DFT results

bismuth oxide (No. 117) / DFT (r2SCAN) / cell volume per atom 18.5 Å^3/atom; vs experiment: volume 16.88 Å³/atom (diffraction)
graphite (carbon) (No. 194), +1% biaxial strain in the (0001) plane / DFT (LDA) / cell volume per atom 8.8 Å^3/atom; vs experiment: unstrained C (P63/mmc): volume 8.82 Å³/atom (diffraction)
In2GaAs3 (P63mc), -1% biaxial strain in the (0001) plane / DFT (PBE) / cell volume per atom 27.3 Å^3/atom
Al2 Ga1 Lu1 O6 (No. 146) / CHGNet 0.3.0 (machine-learned potential) / cell volume per atom 10.2 Å^3/atom